DFT results

* YSc4In15 in P4/mmm: r2SCAN reflectivity at 450 nm 61 %, reflectivity at 550 nm 71 %, reflectivity at 633 nm 72 %, reflectivity at 650 nm 71 %
* hexagonal ZnAuHf in P63/mmc, hexagonal: r2SCAN V/N 17.2 Å3/atom
* orthorhombic ordered Sr0.25Ca0.75Si in Pmm2, orthorhombic: r2SCAN formation enthalpy -0.58 eV/atom
* tetragonal Ta2LaLi2O7 in I4/mmm, tetragonal: r2SCAN V/N 12.0 Å3/atom; vs measured: volume = 12.25 Å³/atom (diffraction)
* monoclinic Ni2Sr in C2/m, monoclinic: r2SCAN Sr 4d projected DOS at the Fermi level (states/eV per Sr atom) 0.15, Ni 3d projected DOS at the Fermi level (states/eV per Ni atom) 0.81
* Fr2LiF3 in C2/m: r2SCAN Bader partial charge averaged over Fr sites 0.91 e, Bader partial charge averaged over Li sites 0.90 e, Bader partial charge averaged over F sites -0.91 e
* rhombohedral CeNCl in R-3m, rhombohedral: r2SCAN r²SCAN bandgap excluding SOC 1.22 eV
* Ba3S4I2 in C2/c: r²SCAN+rVV10 ΔE(VB1–VB2) 0.10 eV
* hexagonal CoFeP in P-62m, hexagonal: r2SCAN d_NN(Fe–P) 2.14 angstrom, d_NN(Co–P) 2.29 angstrom
* NaSi2N3 in Cmc21: r2SCAN bulk modulus 200 GPa
* monoclinic C10H17NO6 in P21, monoclinic: HSE06 computed band gap 6.29 eV
* hexagonal CrAgS2 in P63/mmc, hexagonal: r2SCAN G 21.7 GPa, tensile modulus 59.6 GPa, lateral contraction ratio ν 0.37, theoretical density 4.75 g/cm3, bulk modulus 70.7 GPa, elastic anisotropy index Aᵁ 10
* trigonal Al2Zn2Au4Sr3 in P-3m1, trigonal: r2SCAN bare plasma frequency ω_pl 4.81 eV, rms electron group velocity at E_F 6.36 ×10⁵ m/s, ρλ 15.4 ×10⁻¹⁶ Ω m², lowest Drude plasma frequency 3.40 eV, ħω_p (max) 5.38 eV, ρ_0λ along the best axis 12.7 ×10⁻¹⁶ Ω m²
* cubic ordered CsIn0.5Al0.5Cl3 in Fm-3m, cubic: r²SCAN + SOC spin-orbit-induced spin splitting in the valence band 0.00 meV, VB spin-splitting coefficient α 0.00 eV Å, magnitude of the conduction-band spin splitting 0.00 meV, coefficient α of the linear-in-k spin splitting in the conduction band 0.00 eV Å
* CaMn2O4 in Fddd: r²SCAN+U energy offset ΔE to the next same-spin valence band 0.09 eV
* triclinic NaBrO2·3H2O in P-1, triclinic: r²SCAN+rVV10 shifted to the HSE06 gap index of refraction at 589 nm for light polarized almost perpendicular to the ac-plane 1.50, refractive index (589 nm, 46° from c) 1.58, principal refractive index at 589 nm (43° from a) 1.72